Within DFT-r2SCAN, ordered Sn₁.₅Ge₀.₅C [P3m1, #156] (at 12 GPa) is found to have a density of states within about 0.4 eV of the Fermi level of 0.157 states/eV per atom.
Within revPBE, Ag₅In₃Sb₄ [Pmm2, #25] (remark: doubtful: it includes the strain energy of another functional's geometry) is found to have a formation energy of 0.15 eV/atom.
Within DFT-PBEsol, MnFePd₃Ni₃ [P4̄m2, #115] (-0.5% uniaxial strain along [110]) is found to have a density of states within about 0.2 eV of the Fermi level of 0.687 states/eV per atom, a spin polarisation near the Fermi level of -54.37 % and a largest spin moment on one atom of 3.670 μB.
Within DFT-PBE, Ru₂Co₂Cu₃Al₇ [P4mm, #99] (at 9 GPa) is found to have a magnetic moment of 0.00 μB/atom.
Within DFT-r2SCAN, CSi₇ [Pmm2, #25] is found to have a volume of 17.3 Å³/atom.
AlBO3 [R-3c] (on the lattice of ScBO3) was studied in DFT-PBEsol, where its mean distance to the nearest neighbour equals 1.556 Å and its mean distance from the Al site to its 6 nearest neighbours equals 2.105 Å.
SnPbGe2 [Pmn21] was studied in DFT-PBEsol, where its volume equals 30.1 Å³/atom.
SnSi₁₁ [P3m1, #156] (on the lattice of GeSi11) was studied in DFT-PBEsol, where its calculated band gap equals 0.00 eV.
Mg₃CdZn₂S₆ [P3m1, #156] (on the lattice of Mg3CdZn2Se6) was studied in DFT-PBEsol, where its hole mass (harmonic mean over directions) equals 0.593 m_e.
K2ZrMoO6 [P4/mmm] was studied in DFT-r2SCAN, where its formation energy equals -2.60 eV/atom.
Within DFT-PBE, SnGeBi2Sb2S8 [P2] is found to have a formation energy of -0.23 eV/atom.
Within DFT-PBE, AgInSeTe [I2₁2₁2₁, #24] (-1.6% biaxial strain in the (001) plane) is found to have a lattice constant a of 6.249 Å, a lattice constant b of 6.325 Å, a lattice constant c of 12.79 Å, a density of 5.638 g/cm³, a mean distance to the nearest neighbour of 2.702 Å and a shortest distance from Te to its first shell of neighbours of 2.788 Å.
Within DFT-PBEsol, SbBiO4 [Cmcm] is found to have an elastic Debye temperature of 355.8 K.
Sr2ZnOsO6 [Fm-3m] was studied in MACE-MPA-0 (machine-learned potential), where its volume equals 12.9 Å³/atom.
Within DFT-r2SCAN, ordered Si₀.₅Ge₀.₅ [P3m1, #156] (+1% biaxial strain in the (10-10) plane) is found to have a calculated band gap of 0.55 eV. In the lab, Si0.5Ge0.5 (alloy, amorphous) shows an optical gap of 1.43 eV (film, hydrogenated a-Si,Ge:H, about 50 at.% Ge, magnetron sputtered, Tauc plot).
Within DFT-PBEsol, CaMn₄O₈ [R3̄m, #166] (-1% biaxial strain in the (0001) plane) is found to have a volume of 11.5 Å³/atom.
BaSc2TiO6 [R32] was studied in rigid-ion Morse (force field), where its volume equals 13.2 Å³/atom.
Zn2Hg2Se3Te [Pm] (-1.2% uniaxial strain along [100]) was studied in DFT-PBEsol, where its volume equals 26.7 Å³/atom.
Within PBE+D3(BJ), MoSTe [R3m, #160] is found to have a hole mass (harmonic mean over directions) of 0.856 m_e.
A 2D sheet of CdSiSeTe₂ (+1% uniaxial strain in its plane, at right angles to a shortest lattice vector) was studied in WC (remark: doubtful), where its density of states within about 0.2 eV of the Fermi level equals 0.369 states/eV per atom.
InAl2P2As [Imm2] was studied in DFT-PBEsol, where its transverse speed of sound in a polycrystal equals 3.222 km/s and its elastic Debye temperature equals 377.4 K.
Within DFT-r2SCAN, SnGeS2 [P4/mmm] is found to have a formation energy of -0.23 eV/atom.
PbZrO₃ [Amm2, #38] was studied in DFT-PBE, where its volume equals 15.0 Å³/atom. Measurements on it find a volume of 14.36 Å³/atom (diffraction).
Within DFT-PBEsol, CaNi₂Si [P6₃/mmc, #194] is found to have a volume of 16.5 Å³/atom. When CaNi2Si (P63/mmc) is measured, the volume is 17.16 Å³/atom (diffraction).
Within DFT (LDA), AlP₂N₃ [P6̄m2, #187] (remark: doubtful: it includes the strain energy of another functional's geometry) is found to have a formation energy of -0.30 eV/atom.
BaZrAl₄Ge₄ [P2/m, #10] (-0.5% biaxial strain in the (001) plane) was studied in PET-OMAD-S (machine-learned potential), where its energy relative to the unstrained cell equals 0.312 meV/atom and its mean in-plane stress, positive in tension equals -0.480 GPa.
Pb₂CuIn [P4/mmm, #123] was studied in DFT-PBEsol, where its elastic constant C13 equals 51.04 GPa, its elastic constant C33 equals 65.40 GPa, its elastic constant C44 equals 14.31 GPa, its Drude plasma energy (mean over directions) equals 8.027 eV, its Drude plasma energy (in the basal plane) equals 7.832 eV and its Drude plasma energy (along c) equals 8.404 eV.
In5P4As [I-4m2] (-0.75% biaxial strain in the (001) plane) was studied in PET-MAD-S 1.6+D3(BJ) (machine-learned potential), where its volume equals 25.7 Å³/atom.
Li2PbSi [P63/mmc] (at 2 GPa) was studied in PW91 (remark: doubtful), where its density of states within about 0.2 eV of the Fermi level equals 0.327 states/eV per atom.
Within MS2, LiMg₆GaO₈ [P4/mmm, #123] is found to have a calculated band gap of 2.69 eV.
Within DFT-r2SCAN, lisitsynite (KBSi₂O₆) (at 3 GPa) is found to have an electron effective mass of 0.52 m_e.
Within vdW-DF-cx, Cr₃Fe₃Sn₂ [P6̄m2, #187] (+2% uniaxial strain along [0001], other dimensions held) is found to have a density of states within about 0.2 eV of the Fermi level of 0.698 states/eV per atom, a spin polarisation near the Fermi level of 16.10 % and a largest spin moment on one atom of 2.225 μB.